Calculated properties

We ran HSE06 hybrid DFT on a 2D slab of AlPN2 (-0.8% biaxial strain in its plane) and found that its ionization potential is 6.79 eV.
When HfZrMo2N4 in Pmm2 (-1% biaxial strain in the (001) plane) is calculated with SevenNet-0 (machine-learned potential), the volume per atom is 11.0 Å3/atom.
When Ba2TiSnO6 in P4/mmm (+1.6% biaxial strain in the (001) plane) is calculated with rigid-ion Morse (force field), the strain energy per atom is 5.321 meV atom⁻¹ and the average in-plane stress (tensile positive) is 3.861 GPa.
When In2GaPAs2 in P3m1 is calculated with DFT (PBE) (remark: without LO-TO splitting), the top zone-centre optical mode is 334 cm-1.
We ran r2SCAN meta-GGA on CoPb in Pm-3m (on the lattice of CoSn) and found that its largest local magnetic moment (spin contribution) is 1.116 μB.
When InGaAl2P4 in P3m1 is calculated with HSE06 hybrid DFT, the calculated lowest direct bandgap is 1.965 eV.
We ran r2SCAN meta-GGA on Li3Fe3PdO8 in R-3m (-0.8% biaxial strain in the (0001) plane) and found that its lattice constant a is 5.880 Å, its c-axis lattice parameter is 14.56 Å, its volumetric mass density is 4.829 g cm⁻³, its average nearest-neighbor distance is 2.039 Å, its distance from lithium to the closest atom in its first coordination shell is 2.142 Å and its maximum distance from Li to its first-shell neighbors is 2.143 Å.
When In3GaP4 in P3m1 (-1% uniaxial strain along [1-100]) is calculated with DFT (PBEsol), the calculated bandgap is 0.35 eV. In experiments on In0.75Ga0.25P (P63mc), the band gap is 1.6 eV (nanostructure, 10 K, photoluminescence assigned to band-to-band emission).
When M'-yttrium tantalate in P2/c (-1.5% biaxial strain in the (001) plane) is calculated with HSE06 hybrid DFT, the calculated bandgap is 5.62 eV. Measurements on YTaO4 (P2/c) find an optical gap of 5.1 eV (at an unstated temperature, from absorption and luminescence, on a powder).
We ran DFT (PBEsol) on zinc telluride in F-43m (remark: doubtful) and found that its εs is 11.5. Experiment gives it a static permittivity of 10.1 (zincblende, single crystal).
When gallium(III) nitride in Fm-3m (on the lattice of AlN) is calculated with DFT (PBEsol), the arithmetic mean of the Voigt and Reuss shear moduli is 229.6 GPa, the Young's modulus E in the Hill approximation is 578.0 GPa, the C11 is 665.8 GPa, the C12 is 266.7 GPa and the C44 is 252.0 GPa. When unstrained GaN (P63mc) is measured, the shear modulus is 123 GPa (isotropic average of measured elastic constants) and the Young's modulus is 308 GPa (single crystal).
We ran PET-OMAD-S+D3(BJ) (machine-learned potential) on bismuth(III) sulfide in R-3m and found that its lowest zone-center optical phonon frequency (negative if imaginary) is 45.64 cm-1.
When ZrNbSiN in R3m is calculated with DFT-LDA, the volume per atom is 14.2 Å3/atom.
When TaNbAsP in Imm2 (-1.5% biaxial strain in the (010) plane) is calculated with DFT (PBEsol), the maximum distance from P to its first-shell neighbors is 2.539 Å and the out-of-plane strain ε⊥ for the (010) orientation is 1.481 %.
When Mg2ZnO3 in P-3m1 is calculated with r2SCAN meta-GGA, the lattice constant a is 3.471 Å, the c-axis lattice parameter is 12.76 Å, the volumetric mass density is 4.043 g cm⁻³ and the average nearest-neighbor distance is 2.004 Å.
We ran r2SCAN meta-GGA on Ca2NbSnO6 in I4/m and found that its volume per atom is 12.7 Å3/atom.